Simulation summary

CdCuLiGeS4 (I-4, #82) by HSEsol -> theoretical band gap 2.56 eV
monoclinic Dy2O3 (C2/m) by DD-r²SCANH (remark: 4f levels left out) -> theoretical band gap 6.61 eV [observed: Dy2O3 (Ia-3): band gap 4.9 eV (optical edge)]
Sr4Sb6O19 (I23, #197) by r2SCAN -> theoretical band gap 2.46 eV
TiGe2O6 (Pbcn, #60) by HSE06 -> theoretical band gap 4.23 eV
Ta3HfCs2O9F3 (P-43m, #215) by HSE06 -> theoretical band gap 5.51 eV
SiAs2O7 (P21) by DD-r²SCANH with spin-orbit coupling -> theoretical band gap 7.43 eV
Zn9O8(OH)F (P1) by HSE06+D3 -> theoretical band gap 2.50 eV
Zr4MgO9 (I-4, #82) by HSE06 -> theoretical band gap 5.58 eV